Simulation summary

* InGaPAs (R3m): PBE average volume per atom 25.2 Å³ per atom
* TiIrCo2Si4 (Pm), at 8 GPa: PBEsol average volume per atom 11.9 Å³ per atom
* BeHg₂Cd₂Te₅ (R3m): PBEsol+D3(BJ) average volume per atom 30.8 Å³ per atom
* SnSi₃Ge₄ (P1), Cm-ordered, unlike-pair fraction 42%: GFN1-xTB (tight binding) average volume per atom 24.1 Å³ per atom
* B2NSb (P3m1): rev-vdW-DF2 average volume per atom 13.9 Å³ per atom
* TiVO4 (Cm), +3% uniaxial strain along [010]: MACE-MPA-0 (machine-learned potential) average volume per atom 12.3 Å³ per atom
* B2 YZn (Pm3̄m): WC average volume per atom 21.8 Å³ per atom [experimental value: volume 22.90 Å³/atom (diffraction)]
* rhombohedral perovskite BiAlO₃: MACE-MPA-0 (machine-learned potential) average volume per atom 11.6 Å³ per atom
* HfNb₅N₆ (C2/m), uniaxially strained by +0.75% along [100]: PBE average volume per atom 11.0 Å³ per atom
* Al2Cu (P4/mmm): MACE-MPA-0 (machine-learned potential) average volume per atom 16.6 Å³ per atom [experimental value: Al2Cu (I4/mcm): volume 14.96 Å³/atom (diffraction)]
* ZrTi₅ (P6̄m2), 20 GPa: MACE-MPA-0 (machine-learned potential) average volume per atom 16.1 Å³ per atom
* SiGeN₂O (Cc), uniaxially strained by -1% along [100]: PET-MAD-S 1.6+D3(BJ) (machine-learned potential) average volume per atom 12.5 Å³ per atom
* RbKAu₂ (Fm3̄m), 2 GPa: PBE average volume per atom 30.8 Å³ per atom
* cinnabar (HgS): LDA average volume per atom 21.0 Å³ per atom [experimental value: volume 23.55 Å³/atom (diffraction)]
* InGaSe2 (I222), +2.4% biaxial strain in the (001) plane: r2SCAN average volume per atom 26.9 Å³ per atom
* CuPt-ordered InAlP₂, uniaxially strained by +2.25% along [112̄0]: rev-vdW-DF2 average volume per atom 23.7 Å³ per atom
* Al₂AsSb (F4̄3m), -1.5% (001) biaxial strain: PBEsol average volume per atom 25.6 Å³ per atom
* In₃PAsSb (Cm): PET-OMat-S+D3(BJ) (machine-learned potential) average volume per atom 29.5 Å³ per atom
* Mg₃Bi (Pm3̄m): PET-OMat-S (machine-learned potential) average volume per atom 24.8 Å³ per atom
* TaWTi₂Si₄ (Pmm2), -1% (100) biaxial strain: PBEsol average volume per atom 14.7 Å³ per atom
* Sn₄Se₅S₃ (Cm), Cm-ordered, unlike-pair fraction 50%: PBE+D3(BJ) average volume per atom 24.3 Å³ per atom
* NiCu₃ (R3̄m), +1% (0001) biaxial strain: CHGNet 0.3.0 (machine-learned potential) average volume per atom 11.6 Å³ per atom
* MoSi₂C₃ (P3m1): rVV10 average volume per atom 11.5 Å³ per atom
* D019 Fe₃Sn: CHGNet 0.3.0 (machine-learned potential) average volume per atom 14.2 Å³ per atom [experimental value: volume 13.98 Å³/atom (diffraction)]
* Pt (Fm3̄m): r2SCAN average volume per atom 15.3 Å³ per atom [experimental value: volume 15.08 Å³/atom (diffraction)]
* Sn₂GeSi (Pmm2), +2% (001) biaxial strain: GFN1-xTB (tight binding) average volume per atom 27.9 Å³ per atom
* Pb₂SnTiO₆ (Fm3̄m), -2.25% (001) biaxial strain: PBEsol average volume per atom 12.4 Å³ per atom
* CdCr2Te4 (Fd-3m): SevenNet-l3i5 (machine-learned potential) average volume per atom 28.9 Å³ per atom
* cubic ZnTe: r²SCAN+D4 average volume per atom 28.2 Å³ per atom [experimental value: volume 28.22 Å³/atom (diffraction)]
* Hf2SnSiO8 (I-4m2), -2.4% uniaxial strain along [110]: PBE average volume per atom 12.2 Å³ per atom
* wurtzite AlSb (P63mc): AM05 average volume per atom 29.5 Å³ per atom [experimental value: AlSb (F-43m): volume 28.86 Å³/atom (diffraction)]
* GeSiO₄ (Cmmm), uniaxially strained by +2% along [100]: LDA average volume per atom 8.5 Å³ per atom